formula & space group & case & functional & remark & result & experiment \\
\hline
Mg2SnSiO6 & R3 & Al substituting for Si, 1 in 4 & r2SCAN+D3(BJ) & - & substitution energy 1.86 eV & - \\
MoSe2 & - & two-dimensional (2D) nanosheet & PBEsol & - & electron affinity 3.93 eV & - \\
TiNbO4 & I-4m2 & (100) surface, 5.9 Å film & RPBE & - & density of states within about 0.2 eV of the Fermi level 0.357 states/eV per atom; spin polarisation near the Fermi level 30.59 %; largest spin moment on one atom 0.216 μB & - \\
AlIn5N6(10-10) surface & P31m & 15.8 Å thick & LDA & doubtful: it includes the strain energy of another functional's geometry & surface energy 1.61 J/m² & - \\
Ta3CrSe8 & - & chlorine-on-selenium substitution (site 3 of 4) in a sheet, 1/24 substitution & LDA & doubtful & substitution energy -1.10 eV & - \\
pyrite-type CdSe2 & - & - & PBEsol & - & lattice constant a 6.612 Å & a = 6.615 Å \\
tetragonal WSi2 & I4/mmm & (110) surface, 20.4 Å film & PBEsol & - & density of states within about 0.2 eV of the Fermi level 0.333 states/eV per atom & - \\
HfTi3O8 & P-4m2 & neutral O vacancy (site 3 of 4), 48-atom cell & r2SCAN & doubtful: the moment doesn't fit the electron count, so bands are partly filled on this k-mesh & theoretical widest gap near the Fermi level 2.046 eV; theoretical gap between filled and empty levels 0.000 eV & - \\
Mg2SnSe3 & Immm & gallium-on-tin substitution, 1/5 substitution & SCAN & doubtful: it includes the strain energy of another functional's geometry & substitution energy 0.02 eV & - \\
CaGaGeH & P3m1 & tin-on-gallium substitution, 1/9 substitution & PBE & doubtful & substitution energy 1.34 eV & - \\
Ga2SeS & - & neutral gallium vacancy (next to 1 Ga and 3 Se) in a sheet, 36-atom supercell, elemental reference states & LDA & doubtful: it includes the strain energy of another functional's geometry & defect formation energy 2.37 eV & - \\
Ti6ZnSn & P-6m2 & neutral titanium vacancy (site 2 of 2), 24-atom supercell, elemental reference states & PBEsol & - & defect formation energy 2.08 eV & - \\
In(001) surface & Im-3m & 11.2 Å thick & PBEsol & - & mean distance to the nearest neighbour 3.176 Å; distance between the film's outermost nuclei 9.000 Å; shortest distance between two atoms 3.171 Å & - \\
CaCN2 & R-3m & - & HSE06 & - & theoretical widest gap near the Fermi level 4.825 eV; theoretical gap between filled and empty levels 4.825 eV & - \\
paraelectric SbSI & - & selenium-on-iodine substitution, 1/8 substitution & LDA & - & net spin moment of the cell 0.942 μB; largest spin moment on one atom 0.469 μB & - \\
WPb2 & P6_222 & - & EAM (force field) & - & volume 25.9 Å³ per atom & - \\
Ir2PdNiSiGe3 & Pm & - & LDA & - & energy of formation -0.44 eV per atom & - \\
Zn3Cd2S4Te & Imm2 & - & Stillinger-Weber (force field) & - & shear modulus (Hill average) 28.81 GPa; Young's modulus (Hill average) 76.73 GPa; highest zone-centre vibration of the computed cell 443.8 cm⁻¹; energy of mixing from Zn5S4Te and Cd5S4Te in the I-4m2 structure 11.87 meV/atom & - \\
PbSiGe2 & R3m & - & PET-OMat-S (machine-learned potential) & - & elastic constant C44 21.98 GPa & - \\
MoSeTe & - & two-dimensional (2D) nanosheet & r2SCAN & doubtful & ionization potential 5.74 eV & - \\
orthorhombic tridymite (SiO2) & C2221 & neutral O vacancy (site 2 of 3), 36-atom cell & PBE+D3(BJ) & - & theoretical widest gap near the Fermi level 5.343 eV; theoretical gap between filled and empty levels 5.343 eV & undoped SiO2 (quartz, P3121): band gap 9.0 eV (approximate) \\
orthorhombic MgSiN2 & Pna2_1 & - & PBE & - & theoretical smallest direct gap 4.399 eV & MgSiN2 (Pna21): smallest direct gap 6.35 eV (film, optical transmittance) \\
TaNb3V2C6(100) surface & C2/m & 13.8 Å thick & LDA & - & work function 4.29 eV & - \\
Mg5S4Te & I-4m2 & - & LDA & doubtful: it includes the strain energy of another functional's geometry & energy of formation -1.36 eV per atom & - \\